Calculated properties

Formula	Symmetry	System	Method	Remark	Result	measured
monoclinic Cd₃Zn₃TeS₃Se₂	Cm	-	DFT-PBEsol	-	formation energy -0.61 eV per atom	-
ScSb3Se4Te2	-	sheet	DFT-PBEsol	-	calculated band-gap energy 0.78 eV	-
orthorhombic NbVNi₄	Pmmn	-	PET-OMat-S (machine-learned potential)	-	Voigt–Reuss–Hill shear modulus 73.72 GPa; Young's modulus (Voigt–Reuss–Hill average) 196.5 GPa; Poisson's ratio (Hill) 0.333; longitudinal wave speed c_L in a polycrystal 5.873 km s⁻¹; transverse sound velocity v_t of the polycrystalline aggregate 2.941 km s⁻¹; θ_D from the mean sound velocity 425.6 K	-
monoclinic Al₂Se₃S₂	Cm	+2% strain along the [010] axis, no transverse cell relaxation	MGGAC	-	electron band mass 0.74 m0	-
inverse Heusler Mn₂CoAl	-	-	HSEsol	doubtful	calculated band-gap energy 0.00 eV	-
4H-carborundum	P6₃mc	-	TASK	-	calculated band-gap energy 2.95 eV	band gap 3.27 eV (4-layer polytype, optical)
cubic VO₂ (vanadium(IV) oxide)	Pa3̄	with the lattice vectors of SnO₂	DFT (LDA)	-	total magnetic moment per atom 0.33 μB per atom	-
Ba2MgB2O6	R-3m	-	DFT-r2SCAN	-	formation energy -2.99 eV per atom	-
cubic CrFe₃S₄	P4̄3m	-	DFT-PBEsol	-	calculated band-gap energy 0.00 eV	-
tetragonal ordered Hf₀.₅Zr₀.₅In₃	P4/nmm	-	SOGGA	-	density of electronic states g(E) within roughly 0.4 eV on either side of the Fermi level 0.327 states/eV per atom	-
Nb (columbium)	-	uniaxial [001] strain of -1%	PBEsol+SOC	-	average volume per atom 17.7 Å^3/atom	unstrained Nb (Im-3m): volume 18.56 Å³/atom (diffraction)
tetragonal ZrFe₂In	P4/mmm	-	MACE-MPA-0 (machine-learned potential)	-	single-crystal elastic constant C44 67.69 GPa; Poisson's ratio (Hill) 0.279; longitudinal wave speed c_L in a polycrystal 4.878 km s⁻¹; transverse sound velocity v_t of the polycrystalline aggregate 2.700 km s⁻¹; θ_D from the mean sound velocity 355.5 K	-
triclinic ordered KInI₀.₅Br₂.₅	P1	-	DFT-HSE06	-	bulk modulus B 13 GPa	-
monoclinic Hf₂Ag₂ZnF₁₄	C2/m	at 5 GPa	DFT-HSE06	-	calculated band-gap energy 0.98 eV	-
orthorhombic PbTiO₃ (lead(II) titanate)	Amm2	-	DFT-r2SCAN	-	average volume per atom 12.6 Å^3/atom	PbTiO3 (P4mm): volume 12.67 Å³/atom (158 K, diffraction)
tetragonal Ba₂Pb₂As₂O	I4/mmm	-	MACE-MPA-0 (machine-learned potential)	-	lowest optical-branch frequency at the BZ center (negative for an imaginary mode) -65.97 cm⁻¹	-
tetragonal Mn₂FePtPd₂	P4mm	-	LDA (VWN)	not the ground state	calculated band-gap energy 0.00 eV	-
cubic PtAg	Pm3̄m	-	SCAN	-	density of electronic states g(E) within roughly 0.2 eV on either side of the Fermi level 1.156 states/eV per atom; mean Fermi velocity ⟨v_F⟩ 3.299 10⁵ m/s	-
SnS	P21/m	on the lattice of SnSe	M06-SX	-	calculated minimum direct energy gap 1.852 eV; m_h* (harmonic average over directions) 0.316 m0	unstrained SnS (orthorhombic, Pnma): hole mass 0.95 m_e (density-of-states); unstrained SnS (α, orthorhombic): smallest direct gap 1.3 eV
trigonal NiPd₃InSn	P3m1	-	MACE-MPA-0 (machine-learned potential)	-	formation energy -0.38 eV per atom	-
orthorhombic Rb₂Ag₂ZrSe₄	C222	-	DFT-r2SCAN	-	formation energy -1.15 eV per atom	-
Cd3Dy	I4/mmm	-	DFT-PBEsol	-	lattice parameter a 5.025 angstrom; lattice constant c 7.018 angstrom; mass density 9.367 g/cc; average distance from each atom to its closest neighbor 3.064 angstrom; distance from dysprosium to the closest atom in its first coordination shell 3.064 angstrom; longest Dy bond length in the first coordination shell 3.064 angstrom	-
orthorhombic Sb₂GaP₂As	Imm2	-	DFT-r2SCAN	-	mass density 4.734 g/cc; average distance from each atom to its closest neighbor 2.548 angstrom; lattice parameter a 3.883 angstrom; b lattice parameter 3.923 angstrom; lattice constant c 20.73 angstrom; mean bond length between the Sb site and its 4 nearest neighbours 2.717 angstrom	-
monoclinic SrSe₂	C2/c	with the lattice vectors of CaSe₂	DFT-PBEsol	-	θ_D from the mean sound velocity 209.9 K	-
cubic Li₂PtBr₆	Fm3̄m	-	DFT (LDA)	-	formation energy -0.97 eV per atom	-
monoclinic ordered TiSi₀.₅Ge₀.₅	C2/m	+1% biaxial strain parallel to (100)	DFT-r2SCAN	-	density of electronic states g(E) within roughly 0.2 eV on either side of the Fermi level 0.512 states/eV per atom	-
orthorhombic Sr₂SiS₄	Ama2	-	TM	-	m_h* (harmonic average over directions) 1.513 m0	-
trigonal ordered Mg₀.₂₅Hg₀.₇₅S₀.₆₂₅Se₀.₃₇₅	P3m1	+1.2% biaxial strain parallel to (112̄0)	DFT-r2SCAN	-	lattice parameter a 4.249 angstrom; lattice constant c 27.77 angstrom; mass density 6.390 g/cc; average distance from each atom to its closest neighbor 2.558 angstrom; distance from selenium to the closest atom in its first coordination shell 2.569 angstrom; longest Se bond length in the first coordination shell 2.687 angstrom	-
rhombohedral HfZrSnS₆	R3̄	-	r²SCAN+D3(BJ)	-	average volume per atom 22.8 Å^3/atom	-
orthorhombic Hg₃BeS₄	Amm2	-	B1WC	-	calculated minimum direct energy gap 1.157 eV	-
cubic TiMnPtTl	F4̄3m	-	DFT-r2SCAN	doubtful	average volume per atom 17.0 Å^3/atom	-
Ta2VO6	P42/mnm	+1% biaxial strain in the (001) plane	DFT (LDA)	not the ground state	largest local magnetic moment (spin contribution) 2.322 μB	-